Calculated properties

SrGa2Te4 in I4/m by r2SCAN+rVV10 -> volume per atom 33.6 Å3/atom [experiment: SrGa2Te4 (Cccm): volume = 32.54 Å³/atom (diffraction)]
AgAuS₂ in P2₁/c, monoclinic by DFT (r2SCAN) -> volume per atom 20.7 Å3/atom
CsPo₅Rb in Cm, monoclinic by r2SCAN+rVV10 -> volume per atom 43.3 Å3/atom
Cr₄RuW in F-43m, cubic by DFT (r2SCAN) -> volume per atom 12.5 Å3/atom
Be₂F₇H₄Li₂N in Pnma, orthorhombic by DFT (r2SCAN) -> volume per atom 9.1 Å3/atom [experiment: volume = 9.50 Å³/atom (293 K, diffraction)]
EuMg₅Sb₄ in P-3m1, trigonal by r2SCAN+rVV10 -> volume per atom 27.5 Å3/atom
Ce5Cu19P12 in P31m by DFT (r2SCAN) -> volume per atom 15.1 Å3/atom
Sr3Mn2MoO9 in P-3m1 by r2SCAN+U -> volume per atom 12.2 Å3/atom
CoGa₅Mg in P4/mmm, tetragonal by DFT (r2SCAN) -> volume per atom 16.0 Å3/atom
Sr2Ca8Mg in P4/mmm by DFT (r2SCAN) -> volume per atom 45.0 Å3/atom
GdHI2 in P63/mmc by r2SCAN+rVV10 -> volume per atom 27.0 Å3/atom
Ba₂Cu₂SSe₂ in C2/m, monoclinic by r2SCAN+rVV10 -> volume per atom 24.0 Å3/atom
Ba7Sr5W4N16 in P21 by DFT (r2SCAN) -> volume per atom 20.1 Å3/atom
Mg2RhPd2Zn5 in P4/mbm by DFT (r2SCAN) -> volume per atom 15.4 Å3/atom
LaSe₃Yb in Cmcm, orthorhombic by r2SCAN+rVV10 -> volume per atom 26.8 Å3/atom [experiment: volume = 26.41 Å³/atom (diffraction)]
Ni₂Si in P4/nmm, tetragonal by DFT (r2SCAN) -> volume per atom 11.2 Å3/atom [experiment: Ni2Si (P63/mmc): volume = 10.22 Å³/atom (diffraction)]
K2NiTe2 in Immm by r2SCAN+rVV10 -> volume per atom 30.5 Å3/atom
Cu₂GaRh in F-43m, cubic by DFT (r2SCAN) -> volume per atom 12.7 Å3/atom
CuNbSi in P4/nmm, tetragonal by DFT (r2SCAN) -> volume per atom 13.9 Å3/atom
CeGaMg in P-62m, hexagonal by DFT (r2SCAN) -> volume per atom 24.8 Å3/atom [experiment: volume = 24.79 Å³/atom (diffraction)]
AgCu₂Hf in Fm-3m, cubic by DFT (r2SCAN) -> volume per atom 15.1 Å3/atom
AgMg₅Pt₄ in P4/mmm, tetragonal by DFT (r2SCAN) -> volume per atom 16.0 Å3/atom
Sr4Mg in I4/m by DFT (r2SCAN) -> volume per atom 49.1 Å3/atom
AgBe₂Cl₆ in C2/c, monoclinic by DFT (r2SCAN) -> volume per atom 21.6 Å3/atom